When PtAl4 intermetallic [#68] is calculated with PET-OMat-S (machine-learned potential), the atomic volume is 17.8 Å³ per atom.
We ran DFT (r2SCAN) on TiNiGa intermetallic [#189] and found that its atomic volume is 13.6 Å³ per atom. Experiment gives TiNiGa (P-62m) a volume of 14.08 Å³/atom (diffraction).
We ran DFT-PBEsol on Cd4 Se1 Te5 Zn2 [#25] (+1.6% biaxial strain in the (010) plane) and found that its atomic volume is 31.6 Å³ per atom.
When CsSb (cesium monoantimonide) [#216] is calculated with DFT-PBEsol, the atomic volume is 75.7 Å³ per atom. When CsSb (P212121) is measured, the volume is 46.16 Å³/atom (diffraction).
We ran LDA+U on lithium gold oxide (Li3AuO3) [#136] and found that its atomic volume is 10.2 Å³ per atom. Experimentally, it has a volume of 10.60 Å³/atom (diffraction).
We ran DFT-PBEsol on strontium calcium tantalum oxide (SrCaTa2O6) [#44] (-2.4% biaxial strain in the (001) plane) and found that its atomic volume is 12.3 Å³ per atom.
We ran DFT (LDA) on scandium indium nitride (Sc3InN4) [#221] and found that its atomic volume is 11.2 Å³ per atom.
When PdAg3 intermetallic [#139] (-1.5% uniaxial strain along [001]) is calculated with EAM (force field), the atomic volume is 16.3 Å³ per atom.